UMoC2 (Pnma)
functional: r2SCAN+D3(BJ)-ATM
N(E) within ~0.4 eV of EF: 0.919 states/eV per atom

TiV2Sn (P42/mmc), neutral titanium vacancy, 32-atom simulation cell
functional: r2SCAN+D3(BJ)+SOC
N(E) within ~0.4 eV of EF: 1.196 states/eV per atom

NpH2 (Fm-3m)
functional: r2SCAN+SOC
remark: not the ground state
N(E) within ~0.4 eV of EF: 0.789 states/eV per atom
highest spin moment of any atom: 3.251 Bohr magnetons
maximum magnitude of the site-projected orbital moment: 1.464 Bohr magnetons

La2AgAl7 (P4mm), Pb substituting for Al (site 4 of 5), 1 in 28
functional: r2SCAN+SOC
N(E) within ~0.4 eV of EF: 0.366 states/eV per atom

Y2Cu4AlGe3 (P-4m2)
functional: DFT (LDA)
N(E) within ~0.4 eV of EF: 0.334 states/eV per atom

Mg2ScAu4Al (R-3m), neutral scandium vacancy, 32-atom simulation cell
functional: DFT (PBEsol)
N(E) within ~0.4 eV of EF: 0.384 states/eV per atom

FeCoNi2 (P4/mmm), neutral iron antisite on the nickel site, 32-atom simulation cell
functional: DFT (PBEsol)
N(E) within ~0.4 eV of EF: 0.885 states/eV per atom
degree of spin polarisation around EF: -41.34 %
net spin magnetisation per cell: 45.73 Bohr magnetons
highest spin moment of any atom: 2.717 Bohr magnetons

Sr3Cu2Zn2As4 (P-3m1), neutral copper antisite on the arsenic site (3-fold site), 33-atom simulation cell
functional: HISS
N(E) within ~0.4 eV of EF: 0.172 states/eV per atom

Pd4Au2Ag (P1)
functional: MGGAC
N(E) within ~0.4 eV of EF: 0.927 states/eV per atom

Fe3Pd13 (Amm2), Ag substituting for Pd (site 3 of 7), 1 in 26
functional: hybrid DFT (HSE06)
N(E) within ~0.4 eV of EF: 0.421 states/eV per atom
degree of spin polarisation around EF: -48.96 %
highest spin moment of any atom: 3.830 Bohr magnetons

Sc4SbTe3 (Cmmm)
functional: DFT (PBEsol)
N(E) within ~0.4 eV of EF: 0.646 states/eV per atom

InB4Sb5 (Cm), substitutional aluminum on the boron site (site 2 of 2), on 1 of 12 sublattice sites
functional: DFT (PBEsol)
N(E) within ~0.4 eV of EF: 0.119 states/eV per atom

WMoSn (I4/mmm), neutral tungsten vacancy, 30-atom simulation cell
functional: DFT (PBEsol)
N(E) within ~0.4 eV of EF: 0.509 states/eV per atom

ZrP (R3m), neutral P vacancy (site 1 of 2), 28-atom cell
functional: DFT (LDA)
N(E) within ~0.4 eV of EF: 0.404 states/eV per atom

Mn2CoAl3 (P4/mmm), substitutional tin on the aluminum site (12-fold site), on 1 of 12 sublattice sites
functional: OFR2
N(E) within ~0.4 eV of EF: 0.450 states/eV per atom
degree of spin polarisation around EF: -27.92 %
net spin magnetisation per cell: 18.7 Bohr magnetons
highest spin moment of any atom: 2.434 Bohr magnetons

RhPdCuIn (F-43m)
functional: DFT (LDA)
N(E) within ~0.4 eV of EF: 0.334 states/eV per atom

Zr3InC (Cmcm)
functional: DFT (r2SCAN)
N(E) within ~0.4 eV of EF: 0.598 states/eV per atom

WPt (Amm2), Pd substituting for Pt (next to 4 Pt and 8 W), 1 in 18
functional: r2SCAN+rVV10
N(E) within ~0.4 eV of EF: 0.550 states/eV per atom

Mo7Cr (R-3m), substitutional tungsten on the chromium site, on 1 of 4 sublattice sites
functional: r2SCAN+rVV10
N(E) within ~0.4 eV of EF: 0.649 states/eV per atom

AlIn3Cu2 (Fmm2)
functional: DFT (r2SCAN)
N(E) within ~0.4 eV of EF: 0.344 states/eV per atom
Al2Cu–In2Cu mixing energy (I4/mcm endmembers as reference): 60.98 meV per atom

CaZnSn (Cmc21)
functional: DFT (r2SCAN)
N(E) within ~0.4 eV of EF: 0.106 states/eV per atom

Ca5Bi3O12 (P-62m)
functional: r2SCAN-L
N(E) within ~0.4 eV of EF: 0.151 states/eV per atom

La2Pd3Si3 (Pmmn), substitutional silver on the palladium site (site 1 of 3), on 1 of 12 sublattice sites
functional: DFT (r2SCAN)
N(E) within ~0.4 eV of EF: 0.535 states/eV per atom

Ca3Pd2Ag (P4/mmm), substitutional copper on the silver site, on 1 of 4 sublattice sites
functional: N12
N(E) within ~0.4 eV of EF: 0.423 states/eV per atom

La2RuIrP2O2 (P-4m2), neutral phosphorus antisite on the iridium site, 32-atom simulation cell
functional: DFT (r2SCAN)
N(E) within ~0.4 eV of EF: 0.179 states/eV per atom

HfZrW2C4 (C2/m)
functional: DFT (r2SCAN)
N(E) within ~0.4 eV of EF: 0.275 states/eV per atom

NbW3Se5Te3 (P3m1), neutral selenium vacancy (site 1 of 5), 36-atom simulation cell
functional: r2SCAN+rVV10
N(E) within ~0.4 eV of EF: 0.269 states/eV per atom

La4Pt (I4/m), neutral platinum vacancy, 25-atom simulation cell
functional: HSEsol
N(E) within ~0.4 eV of EF: 1.092 states/eV per atom

Nb6WIr (Amm2), neutral tungsten antisite on the iridium site, 32-atom simulation cell
functional: r2SCAN+SOC
N(E) within ~0.4 eV of EF: 0.770 states/eV per atom

SrPdSb (P63/mmc), neutral strontium antisite on the antimony site, 24-atom simulation cell
functional: DFT (PBEsol)
remark: doubtful
N(E) within ~0.4 eV of EF: 0.467 states/eV per atom

Zr5Te4 (I4/m), Ta substituting for Zr (12-fold site), 10% Ta
functional: hybrid DFT (HSE06)
N(E) within ~0.4 eV of EF: 0.429 states/eV per atom

iron monoaluminide (FeAl) (Pm-3m)
functional: BLYP
N(E) within ~0.4 eV of EF: 1.142 states/eV per atom
degree of spin polarisation around EF: -61.55 %
highest spin moment of any atom: 0.706 Bohr magnetons
experiment: ordered moment = 0 μB (for Fe)